Formula; Space group; Case; Theory; Result; experiment
Ag2Hg3Pd7Te4; No. 10; -; r2SCAN+rVV10; volume 19.3 Å³/atom; -
Bi3LaLu2; No. 193; -; r2SCAN meta-GGA; formation energy -0.96 eV/atom; -
HfNbO6Y; No. 7; -; DFT (PBE); net magnetic moment 0.00 μB/atom; -
PbO; Pmn21; -; HSE06 hybrid DFT; calculated band gap 2.58 eV; PbO (phase not stated): band gap 2.8 eV
Y3Sc9Ge4; P4mm; -; r2SCAN meta-GGA; calculated band gap 0.00 eV; -
Rh7Ti; No. 225; -; DFT (PBE); formation energy -0.33 eV/atom; -
Cs3NiO6; No. 74; -; r2SCAN+U; "largest atomic moment 0.79 μB; magnetisation 0.15 T; lead of parallel spins over the best other order 5 meV per magnetic atom"; -
Eu2CdZn; Fm-3m; -; r2SCAN meta-GGA; formation energy -0.33 eV/atom; -
Ag3F6Na3O6W2; No. 148; -; r2SCAN+rVV10; volume 13.2 Å³/atom; volume 13.63 Å³/atom (diffraction)
nickeline (nickel arsenide); -; -; r2SCAN meta-GGA; calculated band gap 0.00 eV; band gap 0 eV (niccolite, metallic, no gap)
Cl6HgPt; No. 146; -; r2SCAN+rVV10; volume 25.0 Å³/atom; -
Ba2La2Mn4O11; Cmmm; -; r2SCAN+U; "density 6.40 g/cm³; energy above competing phases -26 meV/atom"; -
KPZn; No. 198; -; HSEsol; "calculated least direct gap 2.25 eV; density 3.19 g/cm³; energy above competing phases 102 meV/atom"; -
F2O4Sr2W; No. 2; gap: HSE06, wavelength: 589, thickness: 500; r2SCAN with independent particles and HSE06's gap; electronic permittivity by independent particles 3.07; -
Rh3Sr2; No. 64; -; DFT (PBEsol); volume 21.8 Å³/atom; -
CoFeLiO3; No. 15; -; r2SCAN+U fit to orders; Curie-Weiss temperature by the fit to orders -315 K; -